{"compound": "zinc-blende ZnS", "space_group": "F-43m", "system": "-1.2% biaxial strain in the (001) plane", "experimental value": "unstrained ZnS (F-43m): highest zone-centre phonon 277.5 cm⁻¹ (16 K, Raman scattering)", "method": "LDA", "remark": "without LO-TO splitting", "highest zone-center phonon [cm⁻¹]": 303}